First-principles data

formula, symmetry, system, observed, functional, remark, result
BaSrPb4As4, P2/m, -, -, r²SCAN+rVV10, -, volumetric mass density 7.297 g cm⁻³; mean nearest-neighbour distance 2.930 Å; cell length a 7.500 Å; length of lattice vector b 4.339 Å; c 9.784 Å; angle between the a and c axes of the conventional cell 104.7 °
ordered BaAl0.5Ga1.5O4, P1, -, -, GGA-PBEsol, -, isotropic shear modulus μ (Hill approximation) 34.68 GPa; Young's modulus E in the Hill approximation 90.29 GPa; highest Γ-point phonon frequency of the simulation cell 821.2 cm-1; polycrystalline Poisson's ratio ν (Hill average) 0.302; polycrystalline longitudinal elastic wave velocity v_l 4.988 km/s; polycrystalline shear wave velocity 2.658 km/s
Ge7SiSn4, P3m1, -1% (0001) biaxial strain, -, MS2, -, DOS within ~0.4 eV of E_F 0.161 states/eV per atom
BiF6Ga, R-3, +1% (11-20) biaxial strain, -, PBE0+SOC, -, volume per atom 16.8 Å³/atom
Mg6CuGa, I4/mmm, -, -, GGA-PBEsol, -, lowest zone-center optical phonon frequency (negative if imaginary) 53.74 cm-1
Nb4Ta3, I4/mmm, -0.8% (001) biaxial strain, -, AM05, -, DOS within ~0.2 eV of E_F 1.490 states/eV per atom
Au2NiPt, P2/m, -, -, HSE06, -, DOS within ~0.4 eV of E_F 0.297 states/eV per atom; spin polarisation in the vicinity of the Fermi level -13.61 %; maximum atom-resolved spin moment 1.036 μ_B; enthalpy of mixing ΔH_mix from the R-3m end members PtAu and NiAu -57.70 meV atom⁻¹
ScTi, P-6m2, "m/n superlattice, m = 1, n = 1", -, r²SCAN, -, heat of formation 0.11 eV/atom
BaSbO3, R-3, -2.25% biaxial strain in the (11-20) plane, -, SevenNet-0 (machine-learned potential), -, lowest zone-center optical phonon frequency (negative if imaginary) 53.77 cm-1
tetragonal copper(I) tetraiodomercurate(II), -, uniaxial strain ∥ [001]: -1.5%, unstrained Cu2HgI4 (I-42m): volume 32.45 Å³/atom (diffraction), r²SCAN, -, volume per atom 33.2 Å³/atom
RbIBr, C2/m, -, -, SCAN0, -, calculated band gap E_g 3.92 eV
Cu5Ag, P-6m2, -, -, r²SCAN, doubtful, DOS within ~0.2 eV of E_F 0.303 states/eV per atom